Benchmark for brownmillerite Sr2In2O5 (Ima2)

Volume
- calculated, PBE+D3: 16.16 Å³/atom
- calculated, PBE: 16.15 Å³/atom
- calculated, HSE06: 15.55 Å³/atom
- calculated, r2SCAN: 15.6 Å³/atom
- calculated, SevenNet-0+D3(BJ) (machine-learned potential): 15.82 Å³/atom
- calculated, PBEsol+D3(BJ): 15.35 Å³/atom
- calculated, MACE-MPA-0 (machine-learned potential): 16.16 Å³/atom
- calculated, r²SCAN+D3(BJ)+SOC: 15.44 Å³/atom
- calculated, PET-MAD-S 1.6 (machine-learned potential): 15.6 Å³/atom
- calculated, MACE-MPA-0+D3(BJ) (machine-learned potential): 15.8 Å³/atom
- calculated, PBEsol: 15.42 Å³/atom
- calculated, r²SCAN+rVV10: 15.43 Å³/atom
- calculated, HSEsol: 15.12 Å³/atom
- calculated, PET-OMAD-S (machine-learned potential): 15.45 Å³/atom
- measured: 15.46 Å³/atom (diffraction)